DFT results

[DFT (r2SCAN)] Na3VTe4 (space group R3m): C13 = 18.78 GPa, C33 = 20.55 GPa, C44 = 5.92 GPa, polycrystalline Poisson's ratio ν (Hill average) = 0.435, polycrystalline longitudinal sound velocity = 2.324 km s⁻¹, polycrystalline transverse sound velocity = 0.789 km s⁻¹
[PBEsol+D3] tetragonal As₃Be₄Cs (space group #123): hole effective mass m_h* harmonically averaged over directions = 0.238 m_e
[LAK] RuNiAl2 (space group P4/mmm), +3% biaxial strain in the (100) plane, other dimensions held: electronic density of states near the Fermi level (within about 0.2 eV) = 0.207 states/eV per atom, average Fermi velocity = 6.693 10⁵ m/s
[DFT-PBEsol] Pb3Cd3S2Se4 (space group P-3m1) (remark: doubtful: the gap is so narrow that the bands may be inverted): electron band mass = 0.18 m_e
[hybrid DFT (HSE06)] rhombohedral C₂GeSi (space group #160), at a pressure of 4.5 GPa: electronic density of states near the Fermi level (within about 0.2 eV) = 0.145 states/eV per atom
[hybrid DFT (HSE06)] trigonal GeSi₂ (space group #164), under biaxial strain of -2.4% in the (0001) plane: atomic volume = 20.1 Å³ per atom
[DFT (r2SCAN)] tetragonal Ga₅IrU (space group #123), +1% [100] uniaxial strain: atomic volume = 17.8 Å³ per atom [observed: unstrained Ga5IrU (P4/mmm): volume 17.96 Å³/atom (diffraction)]
[DFT (r2SCAN)] trigonal AlAs₂Ga₃N₂ (space group #156): formation energy = -0.34 eV per atom